Computed values

Calculations on Mg$_2$ZnIn (space group P4/mmm, no. 123) with PBEsol yield a net magnetization of 0.00 μ_B/atom.
With r²SCAN, we obtain for Li$_3$MgPd$_2$Ge$_2$ (space group I$\bar{4}$2d, no. 122) a net magnetization of 0.00 μ_B/atom.
Calculations on CrSBr (space group P4$_2$/mmc, no. 131) with r2SCAN+rVV10 (remark: the magnetic order is undecided) yield a net magnetization of 1.00 μ_B/atom. When CrSBr (orthorhombic layered van der Waals, Pmmn) is measured, the saturation moment per atom is 0.9167 μB (single crystal, in a saturating field, magnetization).
Calculations on NaPdH (space group P2$_1$3, no. 198) with r²SCAN yield a net magnetization of 0.00 μ_B/atom.
With r²SCAN, we obtain for KTeO$_3$ (space group Fm$\bar{3}$m, no. 225) a net magnetization of 0.00 μ_B/atom.
Calculations on LuAlF$_6$ (space group R$\bar{3}$, no. 148) with r²SCAN yield a net magnetization of 0.00 μ_B/atom.
Calculations on LiAg$_3$Br$_4$ (space group P$\bar{4}$3m, no. 215) with r2SCAN+rVV10 yield a net magnetization of 0.00 μ_B/atom.
With r²SCAN, we obtain for ScBeSi (space group P$\bar{6}$m2, no. 187) a net magnetization of 0.00 μ_B/atom.
With r2SCAN+rVV10, we obtain for TlGa$_2$AsSe$_6$ (space group P1, no. 1) a net magnetization of 0.00 μ_B/atom.
Calculations on Be (space group Im-3m) with r²SCAN yield a net magnetization of 0.00 μ_B/atom.
Calculations on ArHfCl$_3$ (space group P6$_3$/mmc, no. 194) with r2SCAN+rVV10 yield a net magnetization of 0.00 μ_B/atom.
Calculations on NdTmSbTe$_3$ (space group Pmm2, no. 25) with r2SCAN+rVV10 (remark: 4f moments left out) yield a net magnetization of 0.00 μ_B/atom.